Computed values

Zr2Nb3Fe7 (space group P-3m1, trigonal) by PBEsol → computed energy gap 0.00 eV
NiCoMoS4 (space group I-4, tetragonal) by r2SCAN+rVV10 → computed energy gap 0.00 eV
barium hexaboride (space group Pm-3m, cubic) by r2SCAN → computed energy gap 0.00 eV
ordered MgTe0.8S0.2 (space group R3m, rhombohedral) by HSE06 → computed energy gap 2.73 eV
MgCo2Sn (space group Fm-3m) by r2SCAN → computed energy gap 0.00 eV
InTiO3 (space group P2_1/c, monoclinic) by r2SCAN+U → computed energy gap 1.96 eV
LiCo2Ga (space group Fm-3m, cubic), without spin polarization by r2SCAN → computed energy gap 0.00 eV
AgCuPtS2 (space group Pmm2) by r2SCAN+rVV10 → computed energy gap 0.00 eV
ZrTa2C2 (space group R-3m, rhombohedral) by r2SCAN → computed energy gap 0.00 eV
AgHg2FeTe4 (space group I-42m, tetragonal) by HSE06 → computed energy gap 0.85 eV
NaCl-type magnesium selenide by HSE06 → computed energy gap 2.65 eV; vs measured: MgSe (zincblende, F-43m): band gap 4.0 eV
SrZr2N2S2 (space group R-3m, rhombohedral) by r2SCAN → computed energy gap 1.74 eV
tantalum nitride (space group P3m1, trigonal) by r2SCAN → computed energy gap 0.00 eV; vs measured: TaN (ε, hexagonal B35): band gap 0 eV (a metal, no gap)
baddeleyite-type titanium dioxide by HSE06 → computed energy gap 3.84 eV; vs measured: TiO2 (anatase, I41/amd): band gap 3.23 eV
BaMnTaO5 (space group C2/m, monoclinic) by r2SCAN+U → computed energy gap 1.05 eV
Ba2BiNbO6 (space group Fm-3m, cubic) by HSE06 → computed energy gap 3.24 eV; vs measured: Ba2BiNbO6 (double perovskite, R-3): band gap 2.8 eV (film, 300 K, UV-vis-NIR absorption)